1. MgLa3N [Pm-3m]: r2SCAN meta-GGA energy of formation -0.72 eV per atom
2. Cd2GeSiP4 [I-4]: GGA-PBEsol (remark: without LO-TO splitting) top optical phonon 459 cm⁻¹
3. PbGe [Imm2], on the lattice of SnGe: r2SCAN meta-GGA density of states within about 0.2 eV of the Fermi level 0.096 states/eV per atom
4. Mg2GeSiN4 [I-4]: r²SCAN+D3(BJ) (remark: without LO-TO splitting) top optical phonon 836 cm⁻¹
5. Mg2LaNbO6 [R3]: HSE06 hybrid DFT calculated band gap 5.29 eV
6. Hg2SnGeAs4 [I-42m]: DFT-LDA (remark: without LO-TO splitting) top optical phonon 253 cm⁻¹
7. Ga3AlP2As2 [Pmm2], at 1.5 GPa: AK13 mean electronic relative permittivity 8.440, long-wavelength refractive index (mean over directions) 2.905
8. C15 NbCr2, +1.2% uniaxial strain along [110]: HSE06 hybrid DFT (remark: doubtful: this method may have relaxed the cell to another structure than the given one) volume 13.4 Å³ per atom [lab value: unstrained NbCr2 (Fd-3m): volume = 14.13 Å³/atom (diffraction)]
9. W2NiAl3 [R-3m]: PET-OMat-S (machine-learned potential) shear modulus (Hill average) 109.3 GPa, Young's modulus (Hill average) 271.5 GPa, elastic constant C11 301.5 GPa, elastic constant C12 81.69 GPa, elastic constant C13 106.6 GPa, elastic constant C33 409.8 GPa
10. Ge4SSe2Te [Cmmm]: PET-OMat-S (machine-learned potential) energy of formation -0.16 eV per atom
11. Sr2MnSeO6 [I4/m]: GGA-PBEsol (remark: not the ground state) largest spin moment on one atom 2.562 μB
12. PtPd2Ga [P4/mmm]: GGA-PBEsol volume 14.5 Å³ per atom